K2RbBiF6 (space group R3), +2% biaxial strain in the (11-20) plane by r²SCAN => energy relative to the unstrained cell 1.496 meV/atom, mean in-plane stress, positive in tension 0.570 GPa
manganese disulfide (space group Pa-3, cubic) by PBEsol (remark: without LO-TO splitting) => highest zone-center phonon 368 cm⁻¹; vs expt.: MnS2 (pyrite, Pa-3): highest zone-centre phonon 480 cm⁻¹ (powder, Raman scattering in diamond anvil cell)
InVO₂ (indium vanadium oxide) (space group R-3m, rhombohedral) by PBEsol => bulk modulus 105 GPa
CsBrF2 (space group Pnnm), +0.5% biaxial strain in the (010) plane by evGW0@r2SCAN => calculated band gap 8.16 eV
Zr2GaN (space group R-3m) by PBEsol => phonon-limited resistivity at 300 K 28.9 μΩ cm
Li₂CdI₄ (lithium cadmium iodide) (space group P-42m, tetragonal), -1.2% (001) biaxial strain by mTASK => calculated smallest direct gap 4.356 eV
RbK5P2 (space group P3m1), -1.5% biaxial strain in the (0001) plane by PET-OMat-S+D3(BJ) (machine-learned potential) (remark: without LO-TO splitting) => highest zone-center phonon 183 cm⁻¹
Sr₂CaF₆ (strontium calcium fluoride) (space group Immm, orthorhombic) by PBEsol => shear modulus (Hill average) 35.52 GPa, Young's modulus (Hill average) 92.33 GPa, highest zone-centre vibration of the computed cell 345.8 cm⁻¹, Poisson's ratio (Hill average) 0.300, longitudinal speed of sound in a polycrystal 5.539 km/s, transverse speed of sound in a polycrystal 2.963 km/s
ScAgSe₂ (scandium silver selenide) (space group R3m, rhombohedral), uniaxial [0001] strain of -1.5% by PBEsol => energy relative to the unstrained cell 1.581 meV/atom, uniaxial stress, positive in tension -1.467 GPa
Ti4Bi2Sb5As (space group Amm2) by HSEsol => calculated band gap 0.00 eV
cadmium diarsenide (space group I4₁22, tetragonal) by PET-MAD-S 1.6 (machine-learned potential) => mean lattice thermal conductivity at 300 K 3.109 W/(m K), lattice thermal conductivity across the c axis at 300 K 2.472 W/(m K), lattice thermal conductivity along the c axis at 300 K 4.384 W/(m K), mean lattice thermal conductivity at 300 K with a single isotope of each element 3.128 W/(m K)
BaTiN₂ (barium titanium nitride) (space group P4/nmm, tetragonal) by HSE06 => calculated band gap 1.69 eV